formula	symmetry	system	theory	remark	result	measured
KTlTeSe4	Cm	-	HSE06	-	calculated widest gap near the Fermi level 1.317 eV; calculated gap between filled and empty levels 1.317 eV	-
InGa3Al2N6	P31m	P atom occupying a N lattice site (PN) (next to 1 Al and 3 Ga), 1-in-18 replacement	HSE06	-	calculated widest gap near the Fermi level 2.756 eV; calculated gap between filled and empty levels 2.756 eV	-
Cs2AcLaS4	P2/m	-	RS-DDH	-	calculated widest gap near the Fermi level 3.980 eV; calculated gap between filled and empty levels 3.980 eV	-
HgB4O7	Pmn2_1	Ga atom occupying a Hg lattice site (GaHg), 1-in-4 replacement	r2SCAN	-	calculated widest gap near the Fermi level 3.751 eV; calculated gap between filled and empty levels 0.639 eV	-
Rb2In2As2O	C2/m	-	optPBE-vdW	-	calculated widest gap near the Fermi level 0.734 eV; calculated gap between filled and empty levels 0.734 eV	-
H4CoO2Br2	C2/m	-	LDA	-	calculated widest gap near the Fermi level 0.625 eV; calculated gap between filled and empty levels 0.000 eV	-
CaYSe2F	P4/nmm	neutral F vacancy defect (VF), 30-atom supercell	HSE06	-	calculated widest gap near the Fermi level 0.603 eV; calculated gap between filled and empty levels 0.000 eV	-
SrV2P4O14	P-1	Cl atom occupying an O lattice site (Cl_O) (site 5 of 7), 1-in-28 replacement	PBEsol	-	calculated widest gap near the Fermi level 1.365 eV; calculated gap between filled and empty levels 0.000 eV	-
Na2TaBiO6	R3	-	PBEsol	-	calculated widest gap near the Fermi level 1.302 eV; calculated gap between filled and empty levels 1.302 eV	-
Cs3GeF7	P4/mbm	neutral Cs vacancy defect (VCs) (10-fold site), 44-atom supercell	r²SCAN+D3(BJ)	-	calculated widest gap near the Fermi level 6.349 eV; calculated gap between filled and empty levels 0.000 eV	-
SrCaMgPAs	Cmc2_1	neutral As vacancy defect (VAs), 60-atom supercell	HSE06	-	calculated widest gap near the Fermi level 1.244 eV; calculated gap between filled and empty levels 0.000 eV	-
monoclinic InVO4	C2/m	Ge atom occupying a vanadium lattice site (Ge_V) (site 1 of 2), 1-in-4 replacement	HISS	-	calculated widest gap near the Fermi level 3.268 eV; calculated gap between filled and empty levels 1.953 eV; net spin moment of the cell 1 μB; largest spin moment on one atom 0.452 μB	-
AgC4N3	Ima2	Pt atom occupying an Ag lattice site (PtAg), 1-in-6 replacement	DD-r²SCANH	doubtful	calculated widest gap near the Fermi level 3.623 eV	-
NaCrSe2	P-3m1	neutral Se vacancy defect (VSe), 36-atom supercell	HSE06+SOC	doubtful	calculated widest gap near the Fermi level 0.512 eV; calculated gap between filled and empty levels 0.512 eV	-
Y2Sc5InN8	R3m	neutral Y vacancy (site 2 of 2), 48-atom cell	r2SCAN	doubtful: the moment doesn't fit the electron count, so bands are partly filled on this k-mesh	calculated widest gap near the Fermi level 0.958 eV; calculated gap between filled and empty levels 0.000 eV	-
Ga2TeSe	P-1	-	HSE06+D3(BJ)	-	calculated widest gap near the Fermi level 0.986 eV; calculated gap between filled and empty levels 0.986 eV	GaTe0.5Se0.5 (alloy, monoclinic, C2/m): band gap 1.8 eV (nanostructure, photoluminescence)